Relaxed structures from a DFT study of interstitial Co in HfO2 (P42/nmc)

They can include metastable forms and reference structures, such as a clean host or a free molecule. Learned potentials proposed many of the starting structures, and made any amorphous part.

A periodic cell (CoHf20O40, charge +5), relaxed in r2SCAN with forces of up to 0.37 eV/Å left:
61
Lattice="3.5764 7.1528 -5.2019 3.5764 7.1528 5.2019 7.1528 -3.5764 -5.2019" pbc="T T T"
O 8.187 4.314 -7.62
Hf 9.884 4.654 -6.469
Hf 6.409 4.304 -6.448
O 6.367 6.229 -5.579
O 13.455 9.932 -5.536
O 6.298 2.547 -5.375
O 9.764 6.341 -5.402
O 4.622 4.413 -5.082
O 8.044 7.993 -5.076
O 8.278 0.976 -4.957
O 8.144 4.369 -5.043
O 11.694 8.11 -5.021
Hf 4.532 6.283 -4.345
Hf 8.133 -0.821 -4.001
Hf 4.512 2.604 -4.005
Hf 8.064 6.171 -3.964
Hf 11.704 6.42 -3.868
Hf 7.99 9.598 -3.894
Hf 11.562 9.864 -3.897
Hf 8.005 2.688 -3.804
O 3.062 5.804 -2.966
O 6.024 5.842 -2.969
O 9.881 2.756 -2.944
O 9.864 6.328 -2.862
O 6.388 -0.943 -2.793
O 2.781 2.797 -2.811
O 6.241 2.867 -2.788
O 9.765 9.825 -2.758
O 6.233 9.874 -2.749
O 4.612 0.946 -2.471
O 8.181 4.547 -2.45
O 7.921 7.945 -2.49
O 8.009 1.015 -2.386
O 4.517 7.898 -2.377
O 11.558 8.138 -2.428
O 8.112 11.748 -2.286
Co 4.53 6.098 -1.75
Hf 2.827 0.906 -1.39
Hf 9.953 4.584 -1.374
Hf 9.736 8.018 -1.419
Hf 6.271 0.959 -1.26
O 4.532 4.308 -1.31
Hf 2.531 4.384 -1.297
Hf 6.532 4.394 -1.275
Hf 6.169 11.717 -1.33
Hf 6.252 8.271 -1.234
O 3.142 6.284 -0.479
O 5.915 6.288 -0.474
O 2.785 2.675 -0.16
O 9.921 6.35 -0.222
O 6.351 9.972 -0.19
O 6.31 2.681 -0.091
O 0.981 0.996 0.096
O 7.942 7.986 0.137
O 8.034 4.562 0.208
O 4.512 8.307 0.174
Hf 8.223 6.282 1.345
Hf 4.545 6.592 1.31
O 4.536 4.513 1.417
O 6.391 6.402 2.213
O 4.563 8.139 2.764

A periodic cell (CoHf20O40, charge +5, atomic moments summing to 2 μB), relaxed in r2SCAN with forces of up to 0.33 eV/Å left:
61
Lattice="3.5764 7.1528 -5.2019 3.5764 7.1528 5.2019 7.1528 -3.5764 -5.2019" pbc="T T T"
O 8.169 4.359 -7.619
Hf 6.397 4.307 -6.448
Hf 9.852 4.643 -6.434
O 10.14 2.699 -5.58
O 6.315 6.239 -5.647
O 13.486 9.937 -5.522
O 6.291 2.559 -5.387
O 9.822 6.35 -5.399
O 4.612 4.415 -5.063
O 8.033 7.971 -5.062
O 8.206 0.945 -4.98
O 8.118 4.409 -5.041
O 11.697 8.136 -5.022
Hf 4.568 6.292 -4.342
Hf 8.129 -0.813 -3.985
Hf 4.518 2.605 -3.99
Hf 8.052 6.18 -3.934
Hf 11.684 6.417 -3.884
Hf 8.001 9.585 -3.884
Hf 11.586 9.875 -3.885
Hf 8.052 2.689 -3.834
O 6.165 5.883 -3.051
O 2.991 5.865 -2.976
O 9.892 2.717 -2.895
O 6.405 -0.973 -2.784
O 2.77 2.788 -2.817
O 6.272 2.872 -2.817
O 9.857 6.322 -2.849
O 9.792 9.824 -2.77
O 6.222 9.84 -2.747
O 4.633 0.948 -2.463
O 7.949 7.969 -2.462
O 8.017 1.009 -2.397
O 8.215 4.502 -2.439
O 11.555 8.114 -2.429
O 4.519 7.841 -2.341
O 8.111 11.714 -2.297
Co 4.493 6.095 -1.742
O 4.522 4.33 -1.482
Hf 2.834 0.923 -1.401
Hf 9.957 4.581 -1.355
Hf 9.753 8.015 -1.393
Hf 6.288 0.964 -1.254
Hf 2.496 4.397 -1.295
Hf 6.554 4.39 -1.309
Hf 6.174 11.73 -1.322
Hf 6.28 8.272 -1.222
O 5.915 6.259 -0.486
O 2.827 2.713 -0.165
O 9.9 6.331 -0.205
O 6.342 9.972 -0.188
O 6.273 2.698 -0.115
O 1.012 1.012 0.123
O 7.943 7.986 0.149
O 8.031 4.548 0.206
O 4.517 8.278 0.181
Hf 4.531 6.585 1.325
O 4.532 4.502 1.413
Hf 8.228 6.267 1.355
O 6.385 6.44 2.178
O 4.552 8.14 2.774

A periodic cell (CoHf20O40, charge -1), relaxed in r2SCAN with forces of up to 0.22 eV/Å left:
61
Lattice="3.5764 7.1528 -5.2019 3.5764 7.1528 5.2019 7.1528 -3.5764 -5.2019" pbc="T T T"
O 9.593 2.636 -7.986
O 7.963 4.506 -7.634
Hf 6.244 4.393 -6.51
Hf 9.677 4.356 -6.528
Hf 9.94 7.871 -6.369
O 6.699 6.241 -5.756
O 6.145 2.594 -5.55
O 9.993 2.624 -5.469
O 13.269 9.795 -5.464
O 9.971 6.039 -5.402
O 8.064 4.324 -5.011
O 4.557 4.566 -4.985
O 8.226 0.877 -4.849
O 8.608 8.023 -4.846
O 11.588 7.967 -4.844
O 7.528 -2.697 -4.725
Co 5.924 7.86 -4.444
Hf 4.484 2.681 -3.975
Hf 8.017 6.229 -3.995
Hf 11.506 9.872 -4.038
Hf 8.029 -0.935 -3.817
Hf 8.128 2.652 -3.833
Hf 4.197 6.193 -3.783
Hf 11.574 6.212 -3.773
Hf 7.875 9.606 -3.832
O 6.157 6.374 -3.167
O 6.275 2.956 -3.067
O 9.913 2.822 -2.87
O 9.799 9.788 -2.93
O 2.747 2.692 -2.841
O 9.761 6.294 -2.83
O 6.257 -0.906 -2.74
O 6.186 10.014 -2.713
O 4.673 1.027 -2.36
O 8.03 4.58 -2.378
O 8.084 11.734 -2.363
O 8.05 1.052 -2.284
O 4.388 4.544 -2.339
O 7.955 8.07 -2.259
O 11.608 7.855 -2.206
O 4.374 7.977 -2.156
Hf 2.781 0.829 -1.616
Hf 6.24 4.378 -1.429
Hf 9.774 8.001 -1.384
Hf 9.791 4.511 -1.253
Hf 6.306 11.629 -1.3
Hf 2.656 4.319 -1.208
Hf 6.17 8.059 -1.185
O 6.528 2.681 -0.465
O 6.072 6.157 -0.468
O 2.666 2.413 -0.179
O 9.773 6.375 -0.195
O 6.357 9.912 -0.232
O 4.423 4.24 0.244
O 8.048 4.549 0.225
O 7.867 8.008 0.313
O 4.732 8.022 0.484
Hf 4.498 6.089 1.156
Hf 8.143 6.263 1.304
O 6.272 6.401 2.146
O 4.444 8.268 3.072

A periodic cell (CoHf20O40, charge -1, atomic moments summing to 1.9 μB), relaxed in r2SCAN with forces of up to 0.20 eV/Å left:
61
Lattice="3.5764 7.1528 -5.2019 3.5764 7.1528 5.2019 7.1528 -3.5764 -5.2019" pbc="T T T"
O 9.626 2.635 -7.979
O 8.032 4.572 -7.576
Hf 6.311 4.376 -6.465
Hf 9.791 4.403 -6.463
O 6.529 6.262 -5.732
O 6.145 2.599 -5.501
O 9.923 2.649 -5.435
O 9.82 6.136 -5.386
O 13.223 9.806 -5.414
O 8.039 4.323 -4.966
O 4.507 4.549 -4.991
O 8.298 8.014 -4.887
O 8.166 0.88 -4.776
O 11.444 8.007 -4.745
Co 6.205 7.884 -4.544
Hf 4.485 2.683 -3.998
Hf 8.042 6.135 -3.953
Hf 11.521 9.924 -4.014
Hf 8.132 -1.022 -3.895
Hf 11.536 6.233 -3.787
Hf 7.947 9.73 -3.829
Hf 8.107 2.628 -3.746
Hf 4.272 6.18 -3.746
O 6.207 5.938 -3.062
O 2.71 2.591 -2.976
O 6.23 2.899 -2.992
O 9.944 2.719 -2.832
O 9.733 6.258 -2.784
O 9.848 9.776 -2.845
O 6.219 10.217 -2.796
O 6.394 -0.892 -2.733
O 4.674 0.947 -2.411
O 8.194 11.75 -2.364
O 4.318 4.449 -2.338
O 8.082 4.418 -2.325
O 4.411 7.923 -2.272
O 7.984 8.076 -2.285
O 8.04 1.191 -2.129
O 11.596 7.781 -2.147
Hf 2.77 0.859 -1.708
Hf 6.203 4.44 -1.429
Hf 9.761 7.986 -1.316
Hf 6.199 8.099 -1.279
Hf 6.388 11.692 -1.342
Hf 2.62 4.404 -1.182
Hf 9.825 4.462 -1.25
Hf 6.33 0.813 -1.141
O 5.981 6.233 -0.508
O 2.64 2.517 -0.317
O 6.339 2.717 -0.325
O 6.315 9.911 -0.309
O 9.864 6.285 -0.165
O 7.993 4.59 0.245
O 7.954 7.983 0.242
O 0.596 0.758 0.342
O 4.395 4.342 0.264
O 4.5 8.08 0.315
Hf 4.514 6.176 1.156
Hf 8.251 6.29 1.359
O 6.323 6.465 2.052
O 4.422 8.155 2.926

A periodic cell (CoHf48O96, charge -1), relaxed in r2SCAN:
145
Lattice="0 -7.1528 10.4038 7.1528 -10.7293 0 7.1528 10.7293 0" pbc="T T T"
O 4.514 -2.781 0.247
O 4.502 -6.3 0.27
O 8.026 -6.303 0.308
O 8.073 -2.703 0.302
O 11.584 -2.727 0.297
O 0.832 0.793 0.283
O 8.047 0.858 0.302
O 11.623 0.867 0.313
O 4.524 4.468 0.296
O 8.057 4.46 0.277
O 8.134 8.055 0.276
O 4.585 0.877 0.354
Co 2.689 0.524 0.842
Hf 8.139 -8.151 1.269
Hf 4.464 -4.541 1.281
Hf 8.037 -4.536 1.306
Hf 11.616 -4.516 1.336
Hf 4.569 -1.039 1.271
Hf 11.588 -0.954 1.279
Hf 8.053 -0.937 1.305
Hf 4.359 2.643 1.331
Hf 11.662 2.65 1.326
Hf 8.015 2.662 1.298
Hf 8.051 6.23 1.269
Hf 0.778 -0.999 1.396
O 6.312 -7.924 2.315
O 2.686 -4.357 2.282
O 6.231 -4.339 2.283
O 9.829 -4.332 2.306
O 2.696 -0.903 2.296
O 6.285 -0.757 2.339
O 9.833 -0.775 2.314
O 6.233 2.833 2.302
O 9.83 2.817 2.261
O 6.279 6.403 2.287
O 9.795 -7.632 2.377
O 13.322 -0.789 2.371
O 7.997 -9.759 2.913
O 4.472 -6.169 2.867
O 0.861 -2.563 2.928
O 4.495 -2.568 2.889
O 8.041 -2.553 2.905
O 11.605 -2.588 2.903
O 8.043 1.051 2.901
O 11.611 1.082 2.917
O 8.046 4.599 2.863
O 8.017 -5.968 2.981
O 11.64 -6.029 2.961
O 4.484 1.11 2.965
Hf 2.666 0.92 3.814
Hf 6.226 -9.807 3.94
Hf 2.676 -6.233 3.884
Hf 6.248 -6.24 3.878
Hf 6.267 -2.668 3.91
Hf 9.823 -2.668 3.901
Hf 13.373 -2.672 3.928
Hf 2.692 -2.627 3.892
Hf 6.266 0.925 3.928
Hf 9.822 0.92 3.894
Hf 6.278 4.484 3.872
Hf 9.823 -6.229 3.956
O 6.235 -11.604 4.93
O 9.808 -8.063 4.932
O 6.235 -7.992 4.934
O 6.211 -4.452 4.912
O 13.412 -4.46 4.921
O 2.681 -4.418 4.865
O 9.834 -4.402 4.948
O 6.257 -0.875 4.915
O 9.823 -0.87 4.913
O 2.678 -0.823 4.904
O 6.288 2.742 4.929
O 9.807 2.703 4.858
O 4.474 -9.812 5.485
O 7.969 -9.81 5.506
O 4.424 -6.234 5.465
O 8.075 -6.236 5.527
O 11.57 -6.248 5.527
O 8.019 -2.667 5.49
O 11.645 -2.662 5.495
O 0.899 -2.644 5.492
O 4.447 -2.639 5.476
O 4.545 0.926 5.525
O 8.031 0.913 5.487
O 8.081 4.509 5.456
Hf 8.063 -11.591 6.499
Hf 4.522 -8.018 6.483
Hf 8.076 -8.039 6.51
Hf 11.624 -8.036 6.52
Hf 0.894 -4.438 6.471
Hf 4.515 -4.442 6.461
Hf 8.075 -4.444 6.518
Hf 11.635 -4.448 6.507
Hf 4.491 -0.861 6.499
Hf 8.066 -0.876 6.497
Hf 11.653 -0.87 6.508
Hf 8.041 2.718 6.465
O 2.7 -7.964 7.4
O 6.284 -11.573 7.511
O 9.852 -11.579 7.507
O 6.291 -8.04 7.531
O 9.847 -7.995 7.535
O 2.704 -4.457 7.452
O 6.283 -4.359 7.489
O 9.854 -4.429 7.528
O 13.422 -4.39 7.498
O 6.276 -0.824 7.504
O 9.853 -0.848 7.498
O 6.262 2.699 7.531
O 0.852 -6.227 8.035
O 4.569 -6.21 8.04
O 8.07 -13.388 8.085
O 4.496 -9.822 8.062
O 8.081 -9.819 8.103
O 8.057 -6.212 8.114
O 11.645 -6.223 8.119
O 4.492 -2.63 8.082
O 8.074 -2.627 8.088
O 11.64 -2.638 8.094
O 4.473 0.921 8.112
O 8.076 0.937 8.08
Hf 2.716 -6.232 8.882
Hf 6.289 -13.48 9.114
Hf 2.714 -9.889 9.082
Hf 6.279 -9.902 9.083
Hf 9.85 -9.875 9.137
Hf 6.297 -6.307 9.145
Hf 9.852 -6.281 9.12
Hf 13.419 -6.334 9.129
Hf 2.706 -2.662 9.075
Hf 6.279 -2.717 9.111
Hf 9.855 -2.726 9.101
Hf 6.284 0.854 9.068
O 2.897 -8.073 9.916
O 2.705 -4.422 10.035
O 6.263 -15.265 10.104
O 6.311 -11.672 10.095
O 9.821 -11.659 10.128
O 6.275 -8.112 10.134
O 9.85 -8.069 10.127
O 6.338 -4.495 10.084
O 9.832 -4.498 10.103
O 6.323 -0.892 10.098
O 9.853 -0.939 10.105
O 13.372 -8.121 10.153

A periodic cell (CoHf48O96, charge -1), relaxed in r2SCAN:
145
Lattice="0 -7.1528 10.4038 7.1528 -10.7293 0 7.1528 10.7293 0" pbc="T T T"
O 8.116 8.107 0.24
O 8.096 -6.431 0.268
O 4.343 -6.242 0.32
O 8.153 -2.843 0.297
O 11.562 -2.846 0.282
O 4.661 -2.715 0.27
O 8.187 0.812 0.276
O 11.556 0.779 0.291
O 5.151 0.895 0.349
O 4.534 4.3 0.267
O 8.246 4.495 0.312
O 7.538 -9.833 0.411
Co 2.355 0.786 0.734
Hf 11.487 -1.064 1.242
Hf 7.99 -1.017 1.241
Hf 4.435 -0.843 1.23
Hf 7.973 2.643 1.223
Hf 11.512 2.621 1.217
Hf 7.991 6.257 1.247
Hf 7.945 -4.618 1.282
Hf 11.557 -4.647 1.29
Hf 4.35 -4.463 1.28
Hf 4.354 2.485 1.341
Hf 0.632 -0.956 1.363
Hf 7.944 -8.094 1.463
O 2.555 -0.612 2.068
O 6.217 6.423 2.236
O 6.09 -7.956 2.336
O 9.756 -4.535 2.274
O 6.163 -4.394 2.265
O 2.588 -4.262 2.281
O 6.252 -0.893 2.29
O 9.761 -0.895 2.311
O 6.226 2.791 2.255
O 9.75 2.811 2.256
O 9.775 -7.821 2.424
O 13.192 -0.828 2.38
O 7.981 0.955 2.845
O 7.908 -6.204 2.891
O 4.339 -6.087 2.898
O 7.977 -2.691 2.864
O 11.512 -2.675 2.886
O 0.811 -2.473 2.916
O 4.342 -2.507 2.859
O 4.445 0.959 2.924
O 11.475 1.024 2.874
O 4.456 4.615 2.922
O 7.977 4.637 2.88
O 7.897 -9.719 3.001
Hf 6.145 -2.687 3.807
Hf 6.063 -9.832 3.892
Hf 2.573 -6.329 3.882
Hf 6.096 -6.269 3.871
Hf 9.758 -6.241 3.87
Hf 2.595 -2.758 3.926
Hf 9.729 -2.684 3.874
Hf 13.295 -2.675 3.887
Hf 6.237 0.837 3.894
Hf 2.597 0.928 3.878
Hf 9.724 0.852 3.864
Hf 6.223 4.442 3.894
O 6.102 -4.473 4.841
O 2.626 -0.877 4.789
O 9.646 2.627 4.836
O 6.255 -11.593 4.93
O 6.195 -8.044 4.92
O 9.848 -8.014 4.944
O 2.59 -4.522 4.892
O 13.415 -4.458 4.868
O 9.85 -4.448 4.906
O 6.147 -0.946 4.875
O 9.77 -0.919 4.896
O 6.252 2.648 4.887
O 8.018 -2.709 5.45
O 4.445 -9.844 5.46
O 8.122 -9.793 5.522
O 4.397 -6.317 5.463
O 11.665 -6.264 5.488
O 8.059 -6.235 5.454
O 0.917 -2.678 5.495
O 4.347 -2.703 5.458
O 11.672 -2.666 5.482
O 7.945 0.818 5.457
O 4.446 0.888 5.488
O 7.98 4.446 5.5
Hf 4.551 -4.488 6.445
Hf 8.01 2.621 6.438
Hf 8.102 -11.581 6.451
Hf 4.622 -8.08 6.492
Hf 11.624 -8.057 6.479
Hf 8.151 -8.015 6.498
Hf 0.9 -4.466 6.466
Hf 8.153 -4.473 6.489
Hf 11.649 -4.478 6.467
Hf 8.105 -0.957 6.497
Hf 4.488 -0.904 6.452
Hf 11.708 -0.91 6.523
O 2.72 -8.023 7.367
O 6.338 -4.332 7.396
O 6.348 -11.634 7.508
O 9.858 -11.614 7.45
O 6.369 -8.001 7.493
O 9.885 -8.049 7.54
O 2.719 -4.565 7.468
O 13.415 -4.41 7.467
O 9.895 -4.279 7.475
O 6.267 -0.907 7.463
O 9.887 -0.764 7.459
O 6.234 2.665 7.509
O 4.577 -9.812 8.04
O 4.651 -6.219 8.026
O 8.178 -6.191 8.027
O 8.071 0.943 8.05
O 8.132 -13.533 8.093
O 8.1 -9.872 8.094
O 0.84 -6.288 8.111
O 11.607 -6.213 8.068
O 4.467 -2.745 8.06
O 8.117 -2.545 8.077
O 11.669 -2.545 8.099
O 4.491 0.831 8.081
Hf 2.759 -6.358 8.749
Hf 6.317 -13.502 9.039
Hf 2.745 -9.852 9.02
Hf 6.295 -2.721 9.002
Hf 6.281 0.82 9.047
Hf 6.324 -9.965 9.121
Hf 9.868 -10.022 9.102
Hf 6.41 -6.34 9.113
Hf 13.366 -6.334 9.141
Hf 2.732 -2.907 9.146
Hf 9.89 -2.711 9.14
Hf 9.881 -6.389 9.151
O 3.12 -8.049 9.895
O 6.668 -4.446 9.925
O 6.006 -15.205 10.048
O 6.55 -8.17 10.029
O 9.91 -4.536 10.048
O 6.371 -11.757 10.1
O 9.904 -11.824 10.06
O 9.87 -8.194 10.103
O 13.288 -8.184 10.119
O 2.788 -4.743 10.136
O 6.348 -0.953 10.069
O 9.906 -0.833 10.068

A periodic cell (CoHf20O40, charge -3), relaxed in r2SCAN with forces of up to 0.24 eV/Å left:
61
Lattice="3.5764 7.1528 -5.2019 3.5764 7.1528 5.2019 7.1528 -3.5764 -5.2019" pbc="T T T"
O 9.552 2.712 -7.933
O 8.091 4.732 -7.459
Hf 6.297 4.403 -6.556
Hf 9.777 4.326 -6.332
O 6.545 6.253 -5.692
O 6.054 2.639 -5.633
O 9.905 2.532 -5.363
O 9.837 6.142 -5.446
O 13.224 9.727 -5.416
O 8.509 8.081 -5.03
O 7.99 0.913 -4.927
O 8.032 4.323 -4.941
O 4.401 4.457 -4.885
O 11.634 7.858 -4.916
Co 5.98 7.497 -4.273
Hf 11.474 9.752 -4.072
Hf 8.167 -1.099 -4.001
Hf 4.468 2.545 -4.034
Hf 8.04 6.261 -4.019
Hf 7.846 9.611 -3.929
Hf 11.523 6.129 -3.797
Hf 8.132 2.667 -3.734
Hf 4.194 6.079 -3.708
O 6.205 2.935 -3.069
O 2.691 2.726 -2.968
O 9.8 10.057 -3.007
O 6.432 -0.71 -2.862
O 9.96 2.903 -2.855
O 6.207 6.01 -2.936
O 9.753 6.266 -2.812
O 6.216 10.198 -2.822
O 4.625 1.03 -2.407
O 11.482 8.02 -2.372
O 8.116 8.15 -2.352
O 8.051 4.427 -2.276
O 8.122 1.22 -2.228
O 4.298 4.58 -2.183
O 4.315 8.04 -2.19
O 8.086 11.919 -2.209
Hf 6.232 7.971 -1.58
Hf 2.808 0.946 -1.432
Hf 6.187 4.448 -1.351
Hf 6.37 0.769 -1.299
Hf 2.468 4.482 -1.329
Hf 9.812 4.37 -1.247
Hf 9.789 7.92 -1.235
Hf 6.304 11.537 -1.225
O 6.591 2.656 -0.498
O 6.057 6.28 -0.43
O 6.359 9.68 -0.361
O 2.734 2.782 -0.342
O 9.889 6.198 -0.224
O 8.115 7.902 0.228
O 8.044 4.524 0.332
O 0.453 0.692 0.439
O 4.697 4.298 0.37
O 4.309 7.98 0.443
Hf 4.569 6.1 1.244
Hf 8.23 6.23 1.386
O 6.326 6.503 2.159
O 4.497 8.306 3.111

A periodic cell (CoHf20O40, charge -2, atomic moments summing to 1 μB), relaxed in r2SCAN with forces of up to 0.28 eV/Å left:
61
Lattice="3.5764 7.1528 -5.2019 3.5764 7.1528 5.2019 7.1528 -3.5764 -5.2019" pbc="T T T"
O 9.63 2.75 -7.98
O 8.052 4.672 -7.488
Hf 6.277 4.38 -6.513
Hf 9.788 4.366 -6.408
O 6.46 6.235 -5.717
O 6.189 2.611 -5.534
O 9.833 2.593 -5.407
O 9.813 6.163 -5.412
O 13.252 9.793 -5.401
O 8.248 8 -4.997
O 8.044 4.346 -4.924
O 4.439 4.455 -4.929
O 8.017 0.837 -4.832
O 11.556 7.949 -4.844
Co 6.168 7.529 -4.225
Hf 4.482 2.587 -4.002
Hf 11.486 9.82 -3.987
Hf 8.177 -1.119 -3.937
Hf 8.138 6.134 -3.919
Hf 11.607 6.154 -3.865
Hf 7.88 9.661 -3.896
Hf 8.075 2.606 -3.794
Hf 4.252 6.13 -3.767
O 2.707 2.672 -2.957
O 6.209 2.937 -3.006
O 6.241 5.991 -3.011
O 9.895 2.814 -2.867
O 9.775 10.031 -2.944
O 6.405 -0.775 -2.805
O 9.85 6.268 -2.787
O 6.226 10.291 -2.842
O 4.613 1 -2.396
O 4.33 4.547 -2.262
O 8.083 4.486 -2.277
O 4.353 8.033 -2.277
O 8.149 8.149 -2.296
O 11.569 8.051 -2.267
O 8.04 1.25 -2.157
O 8.107 11.932 -2.235
Hf 2.786 0.872 -1.5
Hf 6.252 8.018 -1.513
Hf 6.22 4.441 -1.357
Hf 2.596 4.445 -1.254
Hf 9.875 4.377 -1.304
Hf 6.302 11.622 -1.274
Hf 6.311 0.791 -1.23
Hf 9.843 7.91 -1.207
O 6.016 6.269 -0.484
O 2.628 2.649 -0.355
O 6.364 2.658 -0.367
O 6.278 9.765 -0.345
O 9.871 6.156 -0.193
O 8.089 7.938 0.243
O 0.7 0.707 0.252
O 4.466 4.354 0.322
O 7.937 4.524 0.31
O 4.339 8.014 0.323
Hf 4.526 6.168 1.234
Hf 8.223 6.23 1.368
O 6.333 6.504 2.093
O 4.496 8.145 2.912

A periodic cell (CoHf20O40, atomic moments summing to 1 μB), relaxed in r2SCAN with forces of up to 0.20 eV/Å left:
61
Lattice="3.5764 7.1528 -5.2019 3.5764 7.1528 5.2019 7.1528 -3.5764 -5.2019" pbc="T T T"
O 9.825 2.689 -8.08
O 8.038 4.483 -7.54
Hf 9.839 4.448 -6.549
Hf 6.271 4.475 -6.464
O 6.252 2.65 -5.492
O 9.846 2.706 -5.489
O 9.872 6.184 -5.458
O 6.261 6.31 -5.522
O 13.415 9.775 -5.495
O 8.101 0.909 -4.954
O 7.998 4.448 -4.954
O 4.542 4.456 -4.971
O 8.234 8.024 -4.904
O 11.521 8.056 -4.914
Hf 4.418 6.221 -3.962
Hf 8.098 9.859 -3.964
Hf 8.003 -0.845 -3.914
Hf 4.477 2.717 -3.873
Hf 8.05 2.679 -3.911
Hf 8.09 6.205 -3.914
Hf 11.605 6.29 -3.885
Hf 11.625 9.83 -3.912
Co 6.258 8.043 -3.252
O 6.24 6.061 -2.982
O 6.278 10.025 -2.982
O 2.663 2.633 -2.899
O 9.83 2.63 -2.898
O 6.27 2.729 -2.9
O 9.846 9.818 -2.88
O 6.251 -0.894 -2.842
O 9.845 6.254 -2.844
O 4.422 4.411 -2.352
O 8.101 11.676 -2.354
O 4.504 0.932 -2.288
O 8.016 0.911 -2.327
O 8.086 4.447 -2.327
O 8.018 8.023 -2.257
O 11.635 8.027 -2.338
O 4.501 8.061 -2.253
Hf 2.686 0.891 -1.39
Hf 6.254 4.445 -1.398
Hf 6.271 11.641 -1.395
Hf 2.674 4.458 -1.265
Hf 9.833 8.06 -1.349
Hf 6.262 0.866 -1.24
Hf 9.839 4.49 -1.237
Hf 6.26 8.043 -0.951
O 2.688 2.623 -0.32
O 6.263 2.735 -0.293
O 6.288 6.146 -0.251
O 9.807 6.325 -0.256
O 6.235 9.939 -0.252
O 4.402 4.475 0.232
O 0.718 0.907 0.307
O 8.153 4.453 0.289
O 4.545 8.028 0.365
O 7.978 8.057 0.362
Hf 4.469 6.214 1.329
Hf 8.07 6.219 1.314
O 6.282 6.301 2.303
O 4.443 8.006 2.917

A periodic cell (CoHf48O96, charge +3), relaxed in r2SCAN:
145
Lattice="0 -7.1528 10.4038 7.1528 -10.7293 0 7.1528 10.7293 0" pbc="T T T"
O 4.457 -6.265 0.279
O 8.099 -6.263 0.311
O 4.401 -2.665 0.304
O 8.058 -2.671 0.316
O 11.606 -2.679 0.318
O 8.036 0.895 0.277
O 11.637 0.895 0.278
O 4.391 4.452 0.319
O 8.065 4.465 0.278
O 8.114 8.058 0.307
O 7.942 -9.841 0.487
O 4.555 0.895 0.476
Co 2.674 0.889 0.729
Hf 4.465 -4.5 1.302
Hf 8.055 -4.437 1.323
Hf 11.616 -4.446 1.325
Hf 8.102 -0.876 1.304
Hf 11.57 -0.881 1.298
Hf 8.104 2.684 1.29
Hf 11.574 2.683 1.295
Hf 8.058 6.227 1.308
Hf 7.865 -7.96 1.382
Hf 0.706 -0.98 1.395
Hf 4.659 -0.977 1.386
Hf 4.656 2.76 1.401
O 2.687 -0.521 2.026
O 2.677 2.289 2.029
O 6.261 -4.491 2.344
O 2.686 -4.335 2.314
O 9.837 2.727 2.325
O 6.26 6.236 2.344
O 6.141 -8.002 2.396
O 9.834 -4.598 2.357
O 9.838 -0.962 2.364
O 13.281 -0.961 2.402
O 6.385 -0.947 2.402
O 6.389 2.739 2.397
O 8.077 -6.435 2.928
O 4.441 -6.176 2.871
O 8.074 -2.789 2.921
O 11.595 -2.8 2.924
O 0.914 -2.525 2.918
O 4.457 -2.522 2.914
O 8.091 0.882 2.879
O 11.585 0.883 2.877
O 4.445 4.294 2.934
O 8.088 4.561 2.874
O 7.951 -9.868 3.013
O 4.572 0.898 3.007
Hf 2.689 -6.305 3.916
Hf 6.218 -6.261 3.919
Hf 6.282 -2.664 3.948
Hf 13.386 -2.665 3.947
Hf 9.835 -2.642 3.933
Hf 2.682 0.887 3.91
Hf 9.838 0.879 3.94
Hf 6.31 4.47 3.919
Hf 6.199 -9.851 3.964
Hf 9.836 -6.141 3.998
Hf 2.686 -2.787 3.972
Hf 6.321 0.88 3.965
O 9.844 -8.015 4.825
O 2.693 -0.924 4.832
O 2.693 -4.531 4.909
O 6.248 -4.471 4.947
O 13.439 -4.471 4.949
O 9.858 2.654 4.882
O 6.309 -11.623 4.977
O 6.287 -8.052 4.974
O 9.835 -4.393 4.998
O 6.224 -0.89 4.978
O 9.839 -0.896 4.978
O 6.237 2.681 4.977
O 4.505 -9.858 5.5
O 4.52 -6.285 5.457
O 8.091 -6.219 5.508
O 11.587 -6.213 5.509
O 0.926 -2.7 5.498
O 4.457 -2.699 5.497
O 8.001 -2.654 5.507
O 11.678 -2.656 5.506
O 8.028 0.879 5.499
O 8.014 4.44 5.457
O 8.135 -9.834 5.558
O 4.403 0.896 5.556
Hf 8.057 -11.624 6.512
Hf 4.564 -8.074 6.49
Hf 8.068 -8.039 6.49
Hf 11.598 -8.033 6.483
Hf 0.808 -4.471 6.478
Hf 4.554 -4.47 6.476
Hf 8.063 -4.441 6.531
Hf 11.608 -4.438 6.536
Hf 4.458 -0.89 6.512
Hf 7.946 2.655 6.499
Hf 8.044 -0.897 6.559
Hf 11.625 -0.898 6.562
O 2.681 -7.993 7.376
O 2.683 -4.541 7.384
O 9.836 -11.718 7.531
O 9.836 -8.018 7.522
O 6.273 -11.624 7.565
O 6.324 -8.098 7.565
O 6.302 -4.416 7.561
O 9.835 -4.45 7.569
O 13.369 -4.413 7.561
O 6.245 -0.897 7.565
O 9.833 -0.81 7.572
O 6.189 2.629 7.565
O 0.761 -6.271 8.015
O 4.601 -6.271 8.014
O 8.057 -13.483 8.119
O 8.073 -9.883 8.129
O 4.469 -9.776 8.115
O 8.047 -6.237 8.099
O 11.624 -6.235 8.1
O 4.459 -2.76 8.123
O 8.062 -2.629 8.097
O 11.607 -2.628 8.099
O 4.442 0.837 8.128
O 8.043 0.956 8.117
Hf 2.682 -6.264 8.585
Hf 6.264 -13.4 9.1
Hf 6.276 -9.838 9.1
Hf 9.834 -9.849 9.131
Hf 6.318 -6.257 9.138
Hf 9.836 -6.257 9.09
Hf 13.352 -6.262 9.144
Hf 2.682 -2.697 9.142
Hf 6.257 -2.675 9.097
Hf 9.835 -2.676 9.129
Hf 6.233 0.884 9.103
Hf 2.68 -9.824 9.15
O 2.674 -7.796 9.959
O 2.653 -4.73 9.963
O 9.83 -11.628 10.136
O 9.837 -8.034 10.145
O 9.836 -4.483 10.143
O 9.838 -0.892 10.133
O 6.284 -15.193 10.175
O 6.254 -11.617 10.154
O 13.426 -8.057 10.184
O 6.238 -8.048 10.183
O 6.232 -4.464 10.178
O 6.249 -0.898 10.156
